Sb3Al2P3As2 [Imm2]
functional: r2SCAN
volume: 26.1 Å³/atom

Co₂Ge₂Zn [P-3m1, trigonal]
functional: PBEsol
volume: 13.1 Å³/atom

HfInNV [P-3m1, trigonal]
functional: r2SCAN
volume: 15.1 Å³/atom

Au₃Bi₂KRb₂ [R-3m, rhombohedral]
functional: vdW-DF-cx
volume: 32.1 Å³/atom

AgHf₂Pd₃ [P4mm, tetragonal]
functional: r2SCAN
volume: 17.2 Å³/atom

Ge [P4₂/mnm, tetragonal]
functional: GFN1-xTB (tight binding)
volume: 27.2 Å³/atom
observed: Ge (Fd-3m): volume 22.64 Å³/atom (298 K, diffraction)

stibnite S₃Sb₂, +1% [001] uniaxial strain
functional: r2SCAN+D3(BJ)
volume: 24.7 Å³/atom
observed: unstrained S3Sb2 (Pnma): volume 24.33 Å³/atom (225 K, diffraction)

Ga₄MgO₇ [C2/c, monoclinic], at a pressure of 1.5 GPa
functional: GFN1-xTB (tight binding)
volume: 12.9 Å³/atom

Al₃CuNiRh [Amm2, orthorhombic]
functional: SG4
volume: 13.0 Å³/atom

BiGaMg₂O₆ [R3, rhombohedral], under biaxial strain of -1.5% in the (10-10) plane
functional: SevenNet-l3i5 (machine-learned potential)
volume: 11.3 Å³/atom

PbSiTe₃ [P-31m, trigonal]
functional: r2SCAN+rVV10
volume: 32.3 Å³/atom

Hf₃Se₂ [I4/mmm, tetragonal]
functional: r2SCAN+D3(BJ)
volume: 21.0 Å³/atom